Calculated properties

Compound	Space group	measured	Method	Volume [Å³ per atom]
trigonal Al2BN2As	No. 156	-	MACE-MPA-0 (machine-learned potential)	12.5
α-CF4	-	volume 13.32 Å³/atom (diffraction)	r2SCAN+D3(BJ)	12.6